compound; symmetry; method; lattice parameter a [Å]; b-axis length [Å]; c-axis length [Å]; observed
orthorhombic CsPbCl₃; Pnma, #62; DFT (PBEsol); 7.998; 11.13; 7.720; a = 7.9, b = 11.25, c = 7.9 Å (295 K, powder XRD, on the paper's own axes)